Compound, Space group, System, Theory, Remark, Result, measured
InMn4BaO7, F-43m, -, PBEsol+DMFT, -, calculated band-gap energy 0.00 eV, -
NbCo4Al3, I4/mmm, -1% biaxial strain in the (001) plane, DFT-r2SCAN, -, net spin moment 0.28 μB/atom, -
MAX-phase niobium gallium carbide, -, -, OFR2, -, cell volume per atom 14.3 Å3/atom, -
Al3B3N5Sb, Cm, 2.5 GPa, r2SCAN+D3(BJ), -, lattice parameter a 15.13 Å; unit-cell edge length b 2.848 Å; c 9.583 Å; ρ 3.216 g/cm³; mean nearest-neighbour distance 1.639 Å; smallest first-neighbour distance of aluminum 1.748 Å, -
TiAl2Pt, P4/mmm, -, DFT-PBEsol, -, cell volume per atom 14.8 Å3/atom, -
IrGe, Pnma, -, DFT-HSE06, -, cell volume per atom 15.4 Å3/atom, volume 15.37 Å³/atom (diffraction)
SnCo2Fe, P4/mmm, under biaxial strain of +1.6% in the (001) plane, PBEsol+SOC, -, DOS near E_F (about ±0.2 eV) 0.825 states/eV per atom; largest on-site spin moment 2.832 Bohr magnetons; magnitude of the largest atomic orbital magnetic moment 0.078 Bohr magnetons, -
Gd3Si2, P4/mbm, -, DFT-PBEsol, -, C13 48.75 GPa; C33 97.61 GPa; C44 57.87 GPa; largest on-site spin moment 7.154 Bohr magnetons; isotropic Poisson ratio (VRH) 0.239; longitudinal acoustic velocity (polycrystalline average) 4.256 km/s, -
Hf3Si5Ge, C2, -, DFT-HSE06, -, ΔH_f -0.48 eV/atom, -
FeBiO4, I41/a, at 3 GPa, DFT-PBEsol, -, net spin moment 0.50 μB/atom, -
Pt2RhAg5, P3m1, -, DFT-r2SCAN, -, cell volume per atom 16.2 Å3/atom, -
anatase titanium dioxide, -, "+0.75% shear, axes [001] and [110]", DFT-r2SCAN, doubtful, hole conductivity effective mass (directional harmonic mean) 1.471 m₀, "unstrained TiO2 (anatase, I41/amd): hole mass 0.8 m_e (298 K)"
rock-salt GaAs, Fm-3m, -, DFT-r2SCAN, -, DOS near E_F (about ±0.2 eV) 0.524 states/eV per atom; average Fermi velocity 9.239 10⁵ m/s, -
Cd5TiSc4, P4/mmm, under biaxial strain of -1% in the (110) plane, DFT-PBEsol, -, cell volume per atom 20.2 Å3/atom, -
half-Heusler ZrNiSn, F-43m, -, DFT-r2SCAN, -, bulk modulus 132 GPa, -
V2Ce, P6/mmm, in the unit cell of LuV2, DFT-PBEsol, -, DOS near E_F (about ±0.2 eV) 2.349 states/eV per atom; average Fermi velocity 1.970 10⁵ m/s; spin polarisation near the Fermi level 10.45 %; largest on-site spin moment 0.272 Bohr magnetons, -